PBEsol+D3 run on C4N5S3 in P-1, at 4.5 GPa finished: density of states within about 0.4 eV of the Fermi level = 0.149 states/eV per atom
r²SCAN+rVV10 run on trigonal Sn2Ag2Ca3As4 in P-3m1, constrained to the Ca3Ag2Sn2P4 lattice finished: density of states within about 0.4 eV of the Fermi level = 0.158 states/eV per atom
optPBE-vdW run on tetragonal ordered Y3Ru2Zn0.5Cd0.5 in P4/mmm, -2.25% axial strain along [001] at fixed cross-section finished: density of states within about 0.4 eV of the Fermi level = 0.633 states/eV per atom
r2SCAN meta-GGA run on monoclinic VZr2HfN4 in Cm, [100] axis strained uniaxially by +1.5% finished: density of states within about 0.4 eV of the Fermi level = 0.275 states/eV per atom, largest spin moment on one atom = 1.888 μB, energy relative to the unstrained cell = 2.985 meV/atom, uniaxial stress, positive in tension = 5.723 GPa
rev-vdW-DF2 run on NbSn3S2Se6 in P2/m, -1.5% uniaxial strain along [001], other dimensions held finished: density of states within about 0.4 eV of the Fermi level = 0.295 states/eV per atom, energy relative to the unstrained cell = 2.002 meV/atom, uniaxial stress, positive in tension = -1.615 GPa
HISS run on VWMoPd in P4mm, P4mm order with 43% unlike pairs finished: density of states within about 0.4 eV of the Fermi level = 0.466 states/eV per atom
GGA-PBEsol run on LiZrCoPb in P4/nmm finished: density of states within about 0.4 eV of the Fermi level = 0.703 states/eV per atom, energy relative to the F-43m order = 154.3 meV/atom
optB88-vdW run on tetragonal Ag3Ba2YO6 in P4/mmm, pressurized to 16 GPa finished: density of states within about 0.4 eV of the Fermi level = 0.099 states/eV per atom
vdW-DF-cx run on cubic AlCuIrZr in F-43m finished: density of states within about 0.4 eV of the Fermi level = 0.611 states/eV per atom
GGA-PBEsol run on orthorhombic Sc4SbS2 in Cmcm, under biaxial strain of -3% in the (001) plane finished: density of states within about 0.4 eV of the Fermi level = 0.571 states/eV per atom, energy relative to the unstrained cell = 16.07 meV/atom, mean in-plane stress, positive in tension = -4.417 GPa
r2SCAN meta-GGA run on Ba8Cd3Cu3Zn2 in P1 finished: density of states within about 0.4 eV of the Fermi level = 0.900 states/eV per atom
DFT-LDA run on monoclinic Fe3CrLi4O8 in P2/m finished: density of states within about 0.4 eV of the Fermi level = 0.743 states/eV per atom, spin polarisation near the Fermi level = 5.81 %, largest spin moment on one atom = 3.656 μB
r2SCAN meta-GGA run on trigonal ordered RhAl0.5In0.5 in P-3m1 finished: density of states within about 0.4 eV of the Fermi level = 0.399 states/eV per atom
rev-vdW-DF2 run on H2CoO2, sheet, spins 120° order finished: density of states within about 0.4 eV of the Fermi level = 0.701 states/eV per atom, largest spin moment on one atom = 2.484 μB, energy relative to the parallel start = 39.20 meV per Co atom
GGA-PBEsol run on rhombohedral AlSc3Cu2O8 in R-3m finished: density of states within about 0.4 eV of the Fermi level = 0.571 states/eV per atom, spin polarisation near the Fermi level = -64.76 %, largest spin moment on one atom = 0.601 μB
WC run on orthorhombic Pd3V in Fmmm, under biaxial strain of +2% in the (001) plane finished: density of states within about 0.4 eV of the Fermi level = 0.868 states/eV per atom, largest spin moment on one atom = 0.887 μB
rev-vdW-DF2 run on Mo3TaSe4Te4 in Pm finished: density of states within about 0.4 eV of the Fermi level = 0.396 states/eV per atom
r2SCAN meta-GGA run on monoclinic ordered Ru3Al2Si0.5Ge0.5 in C2/m, [100] axis strained uniaxially by +0.5% finished: density of states within about 0.4 eV of the Fermi level = 0.542 states/eV per atom, energy relative to the unstrained cell = 0.318 meV/atom, uniaxial stress, positive in tension = 1.615 GPa
r2SCAN meta-GGA run on USb2 in P4/nmm, +1.5% uniaxial strain along [100] (remark: doubtful: the cells may be in different spin or electronic states, so their differences needn't come from the stated change) finished: density of states within about 0.4 eV of the Fermi level = 0.839 states/eV per atom, largest spin moment on one atom = 2.165 μB; vs observed: unstrained USb2 (P4/nmm): ordered moment 1.88 μB (for U)
MS2 run on As2WTe3 in P-3m1 finished: density of states within about 0.4 eV of the Fermi level = 0.519 states/eV per atom
r2SCAN meta-GGA run on trigonal Bi3NiCo2La9 in P-3m1, [1-100] axis strained uniaxially by +1.2% (remark: doubtful: the cells may differ in a second way, such as a distortion that only some of them made, so their differences needn't come from the stated change) finished: density of states within about 0.4 eV of the Fermi level = 0.891 states/eV per atom
r2SCAN meta-GGA run on AgNi8In3 in R3m finished: density of states within about 0.4 eV of the Fermi level = 1.039 states/eV per atom
HSE06 hybrid DFT run on V2FeIr9 in P4/mmm (remark: not the ground state) finished: density of states within about 0.4 eV of the Fermi level = 0.430 states/eV per atom, spin polarisation near the Fermi level = 18.08 %, largest spin moment on one atom = 3.727 μB
HSE06 hybrid DFT run on monoclinic Cr6Ti2C4AsP3 in Cm finished: density of states within about 0.4 eV of the Fermi level = 0.302 states/eV per atom, spin polarisation near the Fermi level = -1.76 %, largest spin moment on one atom = 2.638 μB
vdW-DF-C09 run on Zr3Sc3Rh4In6 in Amm2 finished: density of states within about 0.4 eV of the Fermi level = 0.598 states/eV per atom
r2SCAN meta-GGA run on Si5C in P2/m finished: density of states within about 0.4 eV of the Fermi level = 0.082 states/eV per atom
r2SCAN meta-GGA run on hexagonal ordered Sr0.5Ca0.5Pt3Ga2 in P6/mmm (remark: doubtful) finished: density of states within about 0.4 eV of the Fermi level = 0.231 states/eV per atom
DFT-LDA run on hexagonal Cu11Ir in P-62m finished: density of states within about 0.4 eV of the Fermi level = 0.419 states/eV per atom
HSE06 hybrid DFT run on orthorhombic Co5Si6 in Immm finished: density of states within about 0.4 eV of the Fermi level = 0.133 states/eV per atom, spin polarisation near the Fermi level = 30.79 %, largest spin moment on one atom = 1.262 μB
r²SCAN+rVV10 run on ZrB12 in Fm-3m, +2.4% biaxial strain in the (111) plane finished: density of states within about 0.4 eV of the Fermi level = 0.100 states/eV per atom
GGA-PBEsol run on monoclinic Ta2VTiHfC5 in Pm finished: density of states within about 0.4 eV of the Fermi level = 0.326 states/eV per atom
DFT-LDA run on HfTa2Pt2S10 in C2/m, at 3 GPa finished: density of states within about 0.4 eV of the Fermi level = 0.296 states/eV per atom